Q: What does MACE-MPA-0 (machine-learned potential) give for MoCoIr₂ [#123]?
A: The bulk elastic modulus is 319 GPa.

Task: estimate the MGGAC result for Mn2Pd4SiGe [Amm2] (1 + 1 superlattice).
Answer: electronic density of states near the Fermi level (within about 0.4 eV) 0.334 states/eV per atom, DOS spin polarization near E_F -12.10 % and maximum site-projected spin moment 4.154 μB

Task: estimate the PET-OMat-S (machine-learned potential) result for CsRbCaMgSb₂ [#25] (1 + 1 superlattice).
Answer: V/N 39.5 Å³/atom

Task: estimate the PBEsol result for LaCdSi [I41md].
Answer: V/N 24.3 Å³/atom

Q: What does PET-OMAD-S (machine-learned potential) give for Nb₃V₃Ru₂ [#38] (1 + 1 superlattice)?
A: The formation energy is -0.16 eV/atom.

Q: What does LDA give for a sheet of WSTe (two layers, parallel, S over Te)?
A: The bilayer binding energy is 0.094 J/m^2.

Task: estimate the HSE06 result for Pd₂Pb₂SeS [#7] (2 + 2 superlattice) (remark: doubtful: it includes the strain energy of another functional's geometry).
Answer: formation energy -0.42 eV/atom

Task: estimate the PBEsol result for Zr₂Nb₂AlGa [#129] (2 + 2 superlattice).
Answer: electronic density of states near the Fermi level (within about 0.4 eV) 0.841 states/eV per atom

Q: What does PBEsol give for D022 NbAl3 [I4/mmm]?
A: The V/N is 15.7 Å³/atom.

Task: estimate the LDA result for Rb₆TeSe₅ [#157].
Answer: strong optical absorption onset E_onset at 10 μm⁻¹ 2.247 eV, 589 nm reflectivity 23.55 %, refractive index n (λ = 589 nm) 2.872, imaginary refractive index (589 nm) 0.190, refractive index n (λ = 193 nm) 1.228 and imaginary refractive index (193 nm) 1.268

Task: estimate the r2SCAN result for PtGeTe [#198].
Answer: hole effective mass (harmonic mean over directions) 0.202 m_e

Task: estimate the HSE06 result for La₂Lu₂Si₂O [#139].
Answer: electronic density of states near the Fermi level (within about 0.4 eV) 0.609 states/eV per atom

In experiments on CuAl0.5Ga0.5O2 (alloy, R-3m), the band gap is 2.84 eV (optical absorption).
Task: estimate the HSE06 result for Cu2AlGaO4 [P2/c] (2 + 2 superlattice).
Answer: calculated energy gap 2.95 eV

Q: What does HSE06 give for gamma-MoC [P-6m2]?
A: The electronic density of states near the Fermi level (within about 0.4 eV) is 0.163 states/eV per atom.

Q: What does TPSS give for anti-CdI2-type Ti2O [P-3m1]?
A: The electronic density of states near the Fermi level (within about 0.4 eV) is 0.410 states/eV per atom.

Task: estimate the PBEsol result for CdHgAs₂P₂ [#5] (1 + 1 superlattice).
Answer: electronic density of states near the Fermi level (within about 0.4 eV) 0.080 states/eV per atom

Task: estimate the LDA result for BaSrSb₄ [#6] (1 + 1 superlattice).
Answer: electronic density of states near the Fermi level (within about 0.4 eV) 0.244 states/eV per atom

Task: estimate the r²SCAN+rVV10 result for CaTlSeBr [#160].
Answer: a 4.223 angstrom, c 24.09 angstrom, ρ_calc 5.401 g/cm3, average nearest-neighbor distance 2.968 angstrom and average distance from Ca to its 6 nearest neighbors 2.936 angstrom

Q: What does SG4 give for Zr₂GaC [#160]?
A: The calculated energy gap is 0.00 eV.

Task: estimate the r2SCAN result for Sc₄BC [#115] (2 + 2 superlattice).
Answer: V/N 19.0 Å³/atom

Task: estimate the PBEsol result for RhSiS [#14].
Answer: electronic density of states near the Fermi level (within about 0.4 eV) 0.178 states/eV per atom

Task: estimate the HSE06 result for MgZnS₂ [#156] (1 + 1 superlattice).
Answer: m_e* 0.22 m_e

Q: What does r2SCAN give for Ta₂Nb₂FePt [#67] (1 + 1 superlattice)?
A: The formation energy is -0.21 eV/atom.

Task: estimate the PET-MAD-S 1.6 (machine-learned potential) result for ScNbN₂ [#160].
Answer: C44 163.9 GPa, ν (Hill average) 0.201, speed of sound (longitudinal, polycrystalline) 8.802 km s⁻¹, transverse elastic wave velocity in the polycrystal 5.384 km s⁻¹ and Debye temperature from elastic wave velocities 796.1 K